Computed values

DFT (PBEsol) run on (100)-oriented Ga5P2Sb3 surface [Imm2, #44], thickness t = 4.1 Å finished: computed E_g = 1.29 eV; vs observed: GaP0.40Sb0.60 (alloy, zinc blende, F-43m): band gap 1.04 eV (film, 300 K, spectroscopic ellipsometry)
PET-OMat-S (machine-learned potential) run on HfTaSe [P4/nmm, #129], Nb_Ta center, 1 out of 8 (remark: doubtful: it includes the strain energy of another functional's geometry) finished: energy of substitution = -0.06 eV
AM05 run on (111)-oriented Ti6Ga2C surface [Fm-3m, #225], thickness t = 18.7 Å (remark: doubtful: it includes the strain energy of another functional's geometry) finished: surface energy = 2.13 J/m²
DFT (r2SCAN) run on Hf5TeSe7 [Cm, #8] finished: cell volume per atom = 23.8 A^3/atom